Calculated properties

monoclinic MgInF₅ (C2/c, no. 15) by r²SCAN → mean electron mass 0.57 m_e
LiSnH (P21/m) by AM05 (remark: doubtful: it includes the strain energy of another functional's geometry) → energy of formation -0.1 eV/atom
HgMg5Se4Te2 (P3m1) by HSE06 → energy of formation -1.1 eV/atom
orthorhombic SnI₂ (Pnma, no. 62) by HSE06 → calculated smallest direct gap 2.681 eV; vs observed: SnI2 (layered 2H-PbI2 type (1T) monolayer, P-3m1): band gap 2.94 eV (monolayer, film, scanning tunnelling spectroscopy)
tetragonal Co₂WAl₂ (I4/mmm, no. 139) by PET-OMat-S (machine-learned potential) → energy of formation 0.2 eV/atom
cubic LuMg₂La (Fm3̄m, no. 225) by PBEsol → lattice constant a 7.588 Å, density 5.510 g/cm³, mean distance to the nearest neighbour 3.286 Å
rhombohedral YGa₅AlN₇ (R3m, no. 160) by r²SCAN → hole mass (harmonic mean over directions) 1.113 m_e
tetragonal CaCo₂Pb₂ (I4/mmm, no. 139) by LAK → density of states within about 0.2 eV of the Fermi level 0.392 states/eV per atom
VFeIr2 (Pmmm) by PBEsol+SOC → density of states within about 0.2 eV of the Fermi level 1.059 states/eV per atom, largest spin moment on one atom 2.563 μB, largest orbital moment on one atom, in size 0.096 μB
monoclinic Ga₂Sc₃N₅ (C2/m, no. 12), +3% (010) biaxial strain by r²SCAN → calculated band gap 1.5 eV
tetragonal Sr₂GaNbO₆ (I4/m, no. 87) by HSE06 → calculated band gap 5.0 eV; vs observed: band gap 3.8 eV (powder, diffuse reflectance)
orthorhombic Pd₆CoAl₂ (Fmmm, no. 69) by PBEsol (remark: not the ground state) → lowest optical phonon at the zone centre (negative if imaginary) 104.2 cm⁻¹
tetragonal Sn₂ZrPbO₆ (P4mm, no. 99) by HSE06 → calculated band gap 2.7 eV
trigonal Pt₂PdSe₆ (P3̄1m, no. 162), under +2.25% shear between [112̄0] and [11̄00] by BEEF-vdW → density of states within about 0.2 eV of the Fermi level 0.276 states/eV per atom, energy relative to the unstrained cell 1.533 meV/atom, shear stress 0.993 GPa
monoclinic Cd₂ZnO₂Cl₂ (C2/m, no. 12) by r²SCAN → volume 18 Å³/atom
rhombohedral Sb₂Te₃ (R3̄c, no. 167), under uniaxial strain of -2% in the [11̄00] direction by r2SCANh → calculated smallest direct gap 1.228 eV, energy relative to the unstrained cell -31.11 meV/atom, uniaxial stress, positive in tension 0.364 GPa